r2SCAN meta-GGA predicts that AlSi6As (P3m1) has a theoretical band gap of 0.00 eV.

Boltzmann equation in the hybrid HSE06 gives CrF₂ (P2₁/c) (remark: without scattering by spins) a maximum-to-minimum directional phonon thermal conductivity ratio at 300 K from HSE06 of 5, a HSE06 lattice thermal conductivity along the least conductive direction at 300 K of 2.04 W/m·K and a mean phonon thermal conductivity at 300 K from Boltzmann transport with the HSE06 hybrid functional of 5.82 W/m·K.

r²SCAN+D4 gives GeSe (P3m1) an atomic volume of 26.7 Å³/atom. As measured, GeSe (Pnma) has a volume of 22.91 Å³/atom (diffraction).

r2SCAN meta-GGA predicts that ScMnFeAl (F4̄3m) has a formation enthalpy of -0.16 eV/atom.